First-principles data

| crystal | space group | system | expt. | theory | remark | volume [Å³ per atom] |
|---|---|---|---|---|---|---|
| AlCl3 | C2/m | -1.2% biaxial strain in the (001) plane | unstrained AlCl3 (C2/m): volume = 22.09 Å³/atom (diffraction) | PBE+D3 | - | 22.2 |
| ordered Cd0.75Zn0.25S | Pm | - | - | PET-MAD-S 1.6 (machine-learned potential) | - | 23.8 |
| MnCoPdNi | Pmmm | - | - | PBE | - | 12.7 |
| WCu5 | P6322 | at 9 GPa | - | PET-MAD-S 1.6 (machine-learned potential) | - | 11.8 |
| YbSi | Cmcm | +0.8% uniaxial strain along [100] | - | r2SCAN | - | 23.0 |
| perovskite LaLuO3 | - | (010) plane strained biaxially by +1.6% | - | PBEsol | - | 14.6 |
| Nb3CO2 | P-3m1 | - | - | PBEsol | - | 11.0 |
| PbAl2SnO6 | R32 | - | - | MACE-MPA-0 (machine-learned potential) | - | 11.1 |
| Al6PAs5 | Pm | - | - | r2SCAN | - | 22.4 |
| MoP | P63/mmc | -3% uniaxial strain along [1-100] | unstrained MoP (P-6m2): volume = 14.35 Å³/atom (diffraction) | r2SCAN | - | 14.2 |
| Sr2ZrSnO6 | P4mm | - | - | rigid-ion Morse (force field) | - | 14.0 |
| AlB3As4 | Pmm2 | - | - | GFN1-xTB (tight binding) | doubtful: it relaxed to a cell whose proportions differ from the given one's by over 8% | 17.7 |
| BiSbS3 | C2/m | - | - | LDA | - | 23.0 |
| ordered Sn0.2Si0.8C | R3m | (10-10) plane strained biaxially by -1% | - | PET-OMat-S (machine-learned potential) | - | 11.4 |
| MgZn2O3 | P3m1 | P3m1 site ordering, fraction of unlike pairs = 17% | - | PBE+D3 | - | 12.1 |
| Y6ScAlN8 | C2/m | -3% uniaxial strain along [001] | - | PBEsol | - | 13.0 |
| ordered Hf0.4Ti0.6N | I4/mmm | +1.5% uniaxial strain parallel to [100] | - | PBEsol | - | 10.3 |
| ScHf3Al12 | P4mm | - | - | PBE | - | 17.3 |
| hexagonal close-packed Ru | - | (0001) plane strained biaxially by +1.5% | unstrained Ru (P63/mmc): volume = 13.55 Å³/atom (diffraction) | GFN1-xTB (tight binding) | - | 14.4 |
| TiSi7C8 | P3m1 | - | - | GFN1-xTB (tight binding) | - | 11.3 |
| AuGaSTe | R3m | - | - | MACE-MPA-0 (machine-learned potential) | - | 28.2 |
| Au9Ag2NiIn3 | P3m1 | - | - | PBE | - | 20.5 |
| ordered In0.5Ga0.5Te | I4/mcm | - | - | PET-MAD-S 1.6 (machine-learned potential) | - | 30.8 |
| CoAuSn8 | C222 | - | - | WC | - | 23.7 |
| Pd5CuSn6 | P-3m1 | - | - | MS2 | - | 19.3 |
| NiAs-type MoN | - | (0001) plane strained biaxially by +4.5% | unstrained MoN (P63mc): volume = 10.01 Å³/atom (diffraction) | PBE | - | 10.7 |
| Hf5TiN6 | C2/m | - | - | MACE-MPA-0 (machine-learned potential) | - | 11.4 |
| ordered In0.25Ga0.75N | Pm | -2% uniaxial strain parallel to [010] | - | PET-OMAD-S (machine-learned potential) | - | 12.2 |
| MoReS4 | P-6m2 | - | - | rVV10 | - | 18.5 |
| IrPt | R-3m | - | - | PBEsol | - | 14.5 |
| AuCo3Sn4 | C2/m | - | - | PBE | - | 18.9 |
| ordered MgS0.2Se0.8 | R3m | - | - | PET-OMat-S (machine-learned potential) | - | 26.2 |